Calculated properties

When tetragonal germanium dioxide (+2% uniaxial strain along [001]) is calculated with PET-OMat-S (machine-learned potential), the strain energy is 4.447 meV/atom and the uniaxial stress (+ tensile, − compressive) is 7.154 GPa.
When MnZnSn2O6 (R3) is calculated with BEEF-vdW, the average DOS within approximately ±0.2 eV of the Fermi level is 0.183 states/eV per atom, the spin polarization P close to the Fermi level is 98.61 % and the max. atomic spin moment ms is 4.492 μ_B.
We ran DFT-PBEsol on SrAuSF (P4/nmm) (remark: without LO-TO splitting) and found that its highest phonon wavenumber at q = 0 (without LO–TO splitting) is 301 cm-1.
We ran rev-vdW-DF2 on cubic ordered TaGe0.25Sn0.75 (P-43m, No. 215) and found that its mean atomic volume is 29.8 Å³/atom.
When monoclinic Ca4 Se5 Sr2 Te1 (C2, No. 5) (+2.25% shear strain between [100] and [010]) is calculated with DFT (r2SCAN) (remark: without LO-TO splitting), the highest phonon wavenumber at q = 0 (without LO–TO splitting) is 228 cm-1.
When tetragonal Co1 Fe1 S2 (P-4m2, No. 115) is calculated with LAK, the average DOS within approximately ±0.2 eV of the Fermi level is 0.357 states/eV per atom and the average band velocity magnitude at EF is 4.355 10⁵ m/s.
When SrF2 (Fm-3m) is measured, the density is 4.21 g/cm³ and a = 5.781 Å (fluorite). We ran DFT (r2SCAN) on cubic SrF2 (Fm-3m) and found that its mass density is 4.297 g/cm³, its avg. NN distance rNN is 2.507 Å, its lattice parameter a is 5.791 Å and its average distance between Sr and its 8 nearest neighbours is 2.507 Å.
We ran PBEsol+DMFT on orthorhombic Au8 Co1 Cu1 (Cmmm, No. 65) (remark: not the ground state) and found that its largest long-lived d-shell local moment in the paramagnetic state is 1.850 μ_B and its maximum instantaneous local moment of a d shell is 1.955 μ_B.
When CaO2 (C2/c) is calculated with DFT (LDA), the mean atomic volume is 11.7 Å³/atom.
We ran DFT-PBEsol on orthorhombic Cd6 S5 Se1 (C222, No. 21) (remark: doubtful) and found that its mean clamped-ion dielectric constant is 6.682, its Tr(κL)/3 at room temperature is 9.306 W/(m·K), its average κL at room temperature (isotopically pure) is 9.563 W/(m·K) and its orientationally averaged refractive index in the long-wavelength limit is 2.585.
When RbCsS (P4/nmm) is calculated with DFT-PBEsol (remark: doubtful), the hole effective mass (harmonic mean over directions) is 1.980 m₀.
Experimentally, TiCo2Sn (Fm-3m) has a volume of 13.91 Å³/atom (diffraction). When L21 TiCo2Sn is calculated with DFT (r2SCAN), the mean atomic volume is 13.9 Å³/atom.